Computed values

NbCrC2 in P4/mmm / r²SCAN+SOC / net spin moment 0.63 μB per atom
Sc2TiSe4 in Cmmm / PBEsol / net spin moment 0.11 μB per atom
B20 MnSi / r2SCAN / net spin moment 1.01 μB per atom [measured: net moment = 0.2 μB/atom (at 5 K, from the saturated magnetisation, on a single crystal)]
VTe2 in P-6m2, +2% isotropic strain within the (0001) plane / SOGGA / net spin moment 0.31 μB per atom